DFT results

We ran RPBE on the (11-20) surface of rhombohedral ordered AlP₀.₅As₀.₅ (R3m, rhombohedral) (15.8 Å thick film) and found that its ionisation energy is 5.41 eV.
When the (111) surface of diamond-cubic Ge (Fd-3m) (13.3 Å film, hydrogen-capped) is calculated with r2SCAN, the ionisation energy is 4.61 eV.
When a Mo dopant on a W site (Mo(W)) (site 2 of 4) in monoclinic ordered WGe₀.₇₅Si₁.₂₅ (Cm, monoclinic) (1/12 substitution) is calculated with optB88-vdW, the electronic density of states near the Fermi level (within about 0.4 eV) is 0.180 states/eV per atom.
When monoclinic YSc₃Si₆N₈O₆ (Cm, monoclinic) is calculated with LDA (remark: doubtful: it includes the strain energy of another functional's geometry), the ΔE_mix vs. P-421m Y₂Si₃N₄O₃ and P-421m Sc₂Si₃N₄O₃ is 0.921 meV/atom.
When a 2D sheet of monoclinic ordered W₀.₅Mo₀.₅Te₂ (Cm, monoclinic) (layer count 2) is calculated with PBE0@PBE (remark: doubtful), the ionisation energy is 5.21 eV.
When rhombohedral ordered AlP₀.₅Sb₀.₅ (R3m, rhombohedral) is calculated with PBEsol, the length of lattice vector a is 4.105 Å, the lattice parameter c is 20.24 Å, the mass density is 3.485 g cm⁻³, the mean nearest-neighbour (NN) spacing is 2.450 Å and the shortest interatomic distance is 2.372 Å.
When GeS (Pnma) is measured, the band gap is 1.6 eV (nanostructure, 60 layers, absorption edge). When a 2D sheet of orthorhombic GeS (1L) is calculated with PBE0@PBE, the calculated electronic band gap is 2.97 eV.
When hexagonal SrMg₃ (P6₃/mmc, hexagonal) is calculated with r2SCAN, the mass density is 2.222 g cm⁻³, the mean nearest-neighbour (NN) spacing is 3.283 Å, the length of lattice vector a is 7.193 Å, the lattice parameter c is 5.355 Å, the average distance between Sr and its 12 nearest neighbours is 3.569 Å and the average distance between Mg and its 12 nearest neighbours is 3.473 Å.
We ran PBE on the (001) surface of alpha-cristobalite-like CO₂ (P4₁2₁2, tetragonal) (4.2 Å thick film) and found that its EA is 3.81 eV.
We ran SevenNet-l3i5+D3(BJ) (machine-learned potential) on the (11-20) surface of trigonal CuAlNCl (P3m1, trigonal) (8.1 Å thick film) and found that its surface formation energy is 1.10 J/m^2.
In experiments on the (110) surface of GaAs (F-43m), the ionisation energy is 5.5 eV (zinc blende, single crystal, (110) face, cleaved in UHV). We ran r2SCAN+D3(BJ)+SOC on the (110) surface of ZB GaAs (8.1 Å thick film) and found that its ionisation energy is 5.21 eV.
When the (110) surface of Ni2CuZn (Fm-3m) (6.1 Å film) is calculated with PBEsol, the E_vac − EF is 5.02 eV.
As measured, AlN (P63mc) has a band gap of 6.28 eV. When rocksalt AlN is calculated with HSE06, the calculated electronic band gap is 5.83 eV.
When the (110) surface of Li3In (Fm-3m) (7.0 Å film) is calculated with PBEsol (remark: doubtful: it includes the strain energy of another functional's geometry), the surface formation energy is 0.72 J/m^2.
In experiments on bulk AlP (adamantine, F-43m), the band gap is 2.41 eV (300 K). We ran rSCAN on the (11-20) surface of wurtzite AlP (3.9 Å thick film) and found that its calculated electronic band gap is 2.53 eV.
When the (100) surface of monoclinic Al₂Cu (C2/m, monoclinic) (11.9 Å thick film) is calculated with PBEsol, the surface formation energy is 1.24 J/m^2.
When a neutral Si vacancy defect (Vac(Si)) in rhombohedral ordered Ge₁.₅Si₁.₅N₄ (R3, rhombohedral) (28 atoms/cell) is calculated with HSE03, the calculated maximum gap around the Fermi energy is 1.774 eV, the calculated HOMO-LUMO gap is 1.228 eV, the total magnetization of the cell is 4 μ_B and the highest spin magnetic moment among all atomic sites is 0.566 μ_B.
We ran PBE on a 2D sheet of hexagonal HfSe₂ (P6₃/mmc, hexagonal) (1L) and found that its EA is 5.47 eV.
When SnS2 (P-3m1) is measured, the electron affinity is 4.16 eV (single crystal, 300 K, slight surface contamination, possible band bending, XPS and IPES). We ran PBE+D3(BJ) on a 2D sheet of 4H-SnS₂ (layer count 5) (remark: doubtful) and found that its EA is 5.34 eV.
When TiS2 (P-3m1) is calculated with optB86b-vdW, the average Fermi velocity is 3.369 10⁵ m/s.
We ran PBEsol on Ca2Sn (P63/mmc) (remark: doubtful: it includes the strain energy of another functional's geometry) and found that its formation energy is -0.68 eV/atom.
When Hf2N2Se (P-3m1) is calculated with HSE06, the calculated electronic band gap is 1.42 eV.
We ran r2SCAN on a neutral Au-on-Pd antisite (Au(Pd)) in tetragonal PdAuAg₆ (P4/mmm, tetragonal) (32 atoms/cell) and found that its mean outward relaxation of the nearest neighbours around the defect is 0.018 Å and its largest displacement of a host atom is 0.021 Å.
When the (111) surface of AuCu3-type YSn₃ (10.7 Å thick film) is calculated with PBEsol, the E_vac − EF is 3.91 eV.
When a neutral As vacancy defect (Vac(As)) (site 2 of 3) in orthorhombic Al₃PAs₂ (C222, orthorhombic) (24 atoms/cell) is calculated with HSE06 (remark: doubtful), the total magnetization of the cell is 0.000 μ_B and the highest spin magnetic moment among all atomic sites is 0.000 μ_B.
When a Ba dopant on a Sr site (Ba(Sr)) in tetragonal ordered Sr₀.₅Ca₀.₅TiO₃ (I-42m, tetragonal) (1/4 substitution) is calculated with r2SCAN, the length of lattice vector a is 5.465 Å, the lattice parameter c is 7.857 Å, the ⟨d⟩ from the doped site to its 12 NNs is 2.795 Å and the volume change per atom is 1.046 %.
We ran HSE06@PBE on the (110) surface of orthorhombic ZrSnS₄ (Imma, orthorhombic) (10.3 Å thick film) and found that its calculated electronic band gap is 1.99 eV.
When undoped ZnO (P63mc) is measured, the band gap is 3.25 eV (direct). We ran PBEsol+D3 on a Ga dopant on a Zn site (Ga(Zn)) in zincite (ZnO) (12.5% Ga doping) and found that its calculated maximum gap around the Fermi energy is 0.699 eV and its calculated HOMO-LUMO gap is 0.000 eV.
We ran PBEsol on a neutral C vacancy (site 3 of 6) in TiSiC2 (P3m1) (36-atom cell) and found that its calculated maximum gap around the Fermi energy is 0.824 eV and its calculated HOMO-LUMO gap is 0.000 eV.
We ran PBEsol on Al substituting for Mn in Rb2MnF4 (Fmmm) (1 in 4) and found that its length of lattice vector a is 5.976 Å, its b-axis lattice constant is 5.977 Å, its lattice parameter c is 13.70 Å, its ⟨d⟩ from the doped site to its 6 NNs is 1.839 Å and its volume change per atom is 0.423 %.
In the lab, bulk InN (P63mc) shows a band gap of 0.7 eV (approximate). We ran B3LYP on the (11-20) surface of wurtzite InN (P63mc) (5.4 Å film) and found that its calculated electronic band gap is 1.50 eV.
As measured, bulk PbBr2 (Pnma) has a band gap of 4.23 eV (from exciton spectrum). We ran HSE06@PBE on a 2D sheet of hexagonal PbBr₂ (P6₃mc, hexagonal) (layer count 2) and found that its calculated smallest valence-to-conduction band gap at the same k-point is 3.607 eV.